Experimentally, Zn2SiO4 (R-3) has a volume of 12.46 Å³/atom (diffraction). Zn2SiO4-II was studied in GGA-PBEsol, where its V/N equals 11 Å3/atom.
tetragonal Ta4Nb5Rh (space group P4/mmm) was studied in r²SCAN+rVV10 (remark: doubtful: it includes the strain energy of another functional's geometry), where its formation energy from the elements equals -0.1 eV atom⁻¹.
A nickel atom occupying an aluminum lattice site in trigonal BaLaAl2Ge2 (space group P-3m1) (1 of 8 replaced) was studied in vdW-DF-cx (remark: doubtful: it includes the strain energy of another functional's geometry), where its substitution energy E_sub equals -0.1 eV.
Within evGW0@r²SCAN, InGa3Se3S (space group Pm) is found to have a calculated band gap of 2.0 eV.
Mo substituting for Ta in Ta2O5 (space group Cmmm) (12.5% Mo) was studied in GGA-PBEsol, where its total magnetic moment per cell equals 1 μB and its largest local magnetic moment (spin contribution) equals 0.463 μB.
The (10-10) surface of FeCo3Ni8 (space group P-31m) (7.4 Å film) was studied in r²SCAN (remark: doubtful: it includes the strain energy of another functional's geometry), where its surface energy γ equals 2.6 J m-2.
Within r²SCAN, the (11-20) face of trigonal CaCu2As2 (space group P-3m1) (6.0 Å thick film) is found to have an electronic DOS in a window of about ±0.2 eV centered on the Fermi energy of 0.725 states/eV per atom.
The (10-10) face of trigonal Y3Pd2Zn (space group P-3m1) (4.3 Å thick film) was studied in HSE, where its calculated band gap equals 0.0 eV.
Within GGA-PBEsol, a mercury atom occupying a copper lattice site in stannite Cu2CdSnS4 (1 of 8 replaced) is found to have a substitution energy E_sub of 1.1 eV.
The (110) face of wolframite-type ScTaO4 (3.7 Å thick film) was studied in LDA (remark: doubtful: it includes the strain energy of another functional's geometry), where its surface energy γ equals 1.4 J m-2.
Within GGA-PBEsol, Ga substituting for Hg (site 1 of 3) in MgCd3Hg3S7 (space group P1) (1 in 6) is found to have a substitution energy E_sub of -0.6 eV.
Within HSE, monoclinic NaPS3 (space group P2_1/m) is found to have a calculated largest E_g near the Fermi energy of 3.218 eV and a calculated ε(lowest unoccupied) − ε(highest occupied) of 3.218 eV.